Computed values

crystal  space group  theory  volume [A^3/atom]  experiment
ordered Mg0.5Zn0.5Se  No. 160  DFT-PBE  25.2  -
γ-Si3N4  Fd-3m  revPBE  8.5  Si3N4 (P63/m): volume 10.39 Å³/atom (150 K, diffraction)